Computed values

Sr2Pb in Pnma by DFT (PBEsol) => V/N 37.6 Å3/atom [measured: volume 38.47 Å³/atom (diffraction)]
(112̄0)-oriented Ru₂CoNi surface in P6̄m2, No. 187, 7.8 Å slab by DFT (PBEsol) => electronic density of states near the Fermi level (within about 0.2 eV) 1.469 states/eV per atom, spin polarisation of the electronic states near the Fermi level -2.30 %, highest spin magnetic moment among all atomic sites 1.639 μ_B